When Sr2Mg2Au in Immm (wavelength: 350, thickness: 10) is calculated with PBEsol, for the best-conducting or the mean polarisation, the energy ħω_pl of the lowest plasma resonance (highest-conductivity or mean polarisation) is 8.56 eV.

When yttrium orthoaluminate (YAlO₃) in #62 (temperature: 300) is calculated with Boltzmann equation in r2SCAN, the average lattice thermal conductivity at room temperature (r2SCAN) is 11.4 W/m-K, the smallest principal value of the lattice thermal conductivity tensor at room temperature from the Boltzmann transport equation with r²SCAN is 9.91 W/m-K, the max-to-min anisotropy ratio of the phonon thermal conductivity at room temperature from r²SCAN BTE calculations is 1.27, the ⟨Γ/ω⟩ (phonon BTE, r2SCAN, 300 K) is 1.5 % and the off-diagonal fraction κOD/κL at room temperature (BTE, r2SCAN) is 5 %. As measured, it has a thermal conductivity of 11 W/(m K) (orthorhombic).

We ran a model fitted to full electron-phonon transport (PBEsol, on bands fitted to HSE06's, with spin-orbit coupling) on sodium lithium telluride (NaLiTe) in #129 (carriers: electrons) and found that its peak directionally averaged thermoelectric power factor for electrons, predicted by a model fit to full matrix elements is 5.5 μW/(cm K²).

We ran r2SCAN on Ra₂Pt₂Hg intermetallic in #71 and found that its magnetic moment is 0.0 Bohr magnetons per atom.

We ran r2SCAN on rock-salt titanium carbide and found that its r2SCAN square-wire resistivity ρ (w = 8 nm, T = 300 K) is 31.8 μΩ-cm.

When sodium tantalum sulfide (NaTaS₂) in #194 is calculated with r2SCAN, the magnetic moment is 0.0 Bohr magnetons per atom.

We ran r2SCAN on indium lead telluride (In₆PbTe₂) in #107 and found that its mean atomic volume is 31 Å³ per atom.

We ran r2SCAN on copper aluminate (CuAl₂O₄) in #2 and found that its mean atomic volume is 10 Å³ per atom. In the lab, CuAl2O4 (Fd-3m) shows a volume of 9.33 Å³/atom (diffraction).

We ran r2SCAN on Sr₂UN₃Br in #187 and found that its E_form is -1.7 eV atom⁻¹.

We ran r2SCAN on double perovskite Cs₂NaSbCl₆ and found that its magnetic moment is 0.0 Bohr magnetons per atom.

When thorium ruthenium phosphide (ThRuP) in #62 is calculated with r2SCAN, the spectral width of the hyperbolic region is 0.00 eV, the CIE 1976 a,b chroma is 1, the lightness in CIE L*a*b* colour space is 75, the colour coordinate a* is 0.00, the b* (yellowness/blueness) is -1 and the lowest plasma energy Ep over electric-field directions is 2.87 eV.

When potassium mercury tin fluoride (K₂Hg₃Sn₂F₁₂) in #12 is calculated with r2SCAN+rVV10, the mean atomic volume is 16 Å³ per atom.

When holmium scandium niobium carbide (Ho₃ScNb₄C₈) in #166 is calculated with r2SCAN, the ρ is 8.19 g/cm3, the ΔE vs. competing phases is 16 meV atom⁻¹ and the N(EF) is 0.14 per eV per atom.

We ran HSE06+D3 on yttrium bromide (YBr₃) in #63 and found that its computed minimum direct band gap is 3.90 eV, its ρ is 4.99 g/cm3 and its ΔE vs. competing phases is -248 meV atom⁻¹. As measured, YBr3 (FeCl3 type, R-3) has a density of 3.95 g/cm³.

We ran HSE06 on Rb₃BrF₂ in #71 and found that its computed VBM–CBM gap is 5.7 eV.

When NaAlSiO₄ in #33 is calculated with r2SCAN+rVV10, the mean atomic volume is 13 Å³ per atom. In experiments on NaAlSiO4 (P32), the volume is 13.44 Å³/atom (300 K, diffraction).

When LiIrGa intermetallic in #194 is calculated with r2SCAN, the bulk modulus B0 is 156 GPa.

When strontium bismuth niobium oxide (Sr₂BiNbO₆) in #146 is calculated with r2SCAN, the E_form is -2.7 eV atom⁻¹.

We ran a Pourbaix diagram (r2SCAN+rVV10, with tabulated energies of ions and oxides) on zirconium cadmium telluride (Zr₂CdTe) in #225 (pH: 7) and found that its thermodynamic driving force for aqueous decomposition at pH 7 and a potential of 1.23 V is 6.77 eV atom⁻¹, its fraction of non-O, non-H atoms dissolved or released as gas at pH 7 and 1.23 V is 17 % and its volume of O-bearing solid corrosion products normalized to the volume of material consumed (pH 7, 1.23 V) is 1.3.

We ran r2SCAN on diniobium nitride (Nb₂N) in #141 and found that its E_form is -1.0 eV atom⁻¹. In the lab, Nb2N (phase not stated) shows a formation enthalpy of -248.6 kJ/mol (298 K).

When ScPtGa in Pnma is calculated with r2SCAN, the solar absorptance of a flat surface is 43 %, the −Re(ε)/Im(ε) at a wavelength of 633 nm is 0.00, the reflectivity at 633 nm is 45 % and the light transmittance τv for a 10-nm-thick layer is 33 %.

When ordered Ga₀.₅Al₀.₅IBr in #42 is calculated with HSE06, the computed minimum direct band gap is 4.26 eV.

We ran r2SCAN on ilmenite-type lithium metaarsenate in #148 and found that its ρ is 4.54 g/cm3, its ΔE vs. competing phases is -39 meV atom⁻¹ and its E_coh is 4.31 eV atom⁻¹. Experiment gives LiAsO3 (C2/c) a density of 3.66 g/cm³ (single crystal, pycnometry).

When BaPbF6 in R-3 is calculated with r2SCAN+rVV10, the magnetic moment is 0.0 Bohr magnetons per atom.